First-principles data

PBE0@PBE gives Hf₂InLiO₆ (space group R3, no. 146) a calculated band gap of 6.52 eV.

PBE0@PBE predicts that KO₃Br (space group R3m, no. 160) (+0.8% uniaxial strain along [1-100]) has a calculated band gap of 6.29 eV.

HSE06@PBE predicts that a sheet of YCl₃ (-1.5% biaxial strain in its plane) has a calculated band gap of 6.64 eV.

GW (G0W0@PBE) predicts that rock-salt MgS (space group Fm-3m) has a calculated band gap of 4.28 eV.

DFT-LDA gives CaO₂ (space group I4/mmm, no. 139) (on the lattice of SrO2) a calculated band gap of 2.45 eV.

r2SCAN+D3(BJ) gives MgSn5O6 (space group P4mm) (-1.5% biaxial strain in the (001) plane) a calculated band gap of 0.32 eV.

GGA-PBEsol gives tausonite (TiSrO₃) (-4.5% biaxial strain in the (111) plane) a calculated band gap of 1.68 eV. In experiments on unstrained TiSrO3 (Pm-3m), the band gap is 3.2 eV (298 K).

GFN1-xTB (tight binding) gives ordered Hf₀.₂₅Ti₀.₇₅O₂ (space group C222, no. 21) (+1.5% biaxial strain in the (100) plane) a calculated band gap of 1.61 eV.

HSE06@PBE predicts that SnZrBa₂O₆ (space group P4/mmm, no. 123) (+3.6% biaxial strain in the (110) plane, other dimensions held) has a calculated band gap of 4.35 eV. Experiment gives unstrained BaZr0.5Sn0.5O3 (alloy, Pm-3m) a band gap of 4.2 eV (UV-vis diffuse reflectance at room temperature).

r2SCAN+rVV10 gives simple cubic Sb (at 1 GPa) a calculated band gap of 0.00 eV. Experiment gives Sb (amorphous) at ambient pressure a band gap of 0.1 eV.

mBJ gives Al₂InF₉ (space group P4/mmm, no. 123) a calculated band gap of 8.33 eV.

HSE06 hybrid DFT gives a sheet of PbGeSe₂Te (on the lattice of PbSnSe2Te) a calculated band gap of 0.00 eV.

LAK predicts that KEuHfMoO6 (space group F-43m) has a calculated band gap of 0.00 eV.

r2SCANh predicts that Ta₂ScLuO₈ (space group P2, no. 3) (-2.25% biaxial strain in the (001) plane, other dimensions held) has a calculated band gap of 5.58 eV.

mBJ predicts that m-HfO₂ has a calculated band gap of 5.67 eV. Measurements on HfO2 (P21/c) find a band gap of 6.0 eV (monoclinic, approximate).

PBE0@PBE gives AlB₃N₄ (space group Imm2, no. 44) a calculated band gap of 4.62 eV.

GGA-PBEsol predicts that VInCd₂As₄ (space group I4̄, no. 82) has a calculated band gap of 0.00 eV.

DFT-LDA gives Cd₃S₂Se (space group P3̄m1, no. 164) a calculated band gap of 0.00 eV.

GGA-PBEsol gives rutile GeO2 (space group P42/mnm) (+3% shear strain between [110] and [001]) a calculated band gap of 1.14 eV. When unstrained GeO2 (rutile, P42/mnm) is measured, the band gap is 4.68 eV (10 K, optical absorption).

r2SCAN meta-GGA gives WSn2 (space group P6422) (remark: doubtful: the gap is so narrow that the bands may be crossed or inverted) a calculated band gap of 0.13 eV.

HSE06@PBE gives Si2N2O (space group Cmc21) (+3% biaxial strain in the (001) plane, other dimensions held) a calculated band gap of 6.00 eV.

HSE06@PBE gives InPO₄ (space group P3₁21, no. 152) (+3% shear strain between [1-100] and [11-20]) a calculated band gap of 4.99 eV. In experiments on unstrained InPO4 (orthorhombic, Cmcm), the band gap is 4.5 eV.

GGA-PBE predicts that AlMo₆Ti (space group Pm3̄, no. 200) has a calculated band gap of 0.00 eV.

HSE06@PBE predicts that cubic perovskite CaCsF₃ (+3% biaxial strain in the (001) plane) has a calculated band gap of 8.72 eV.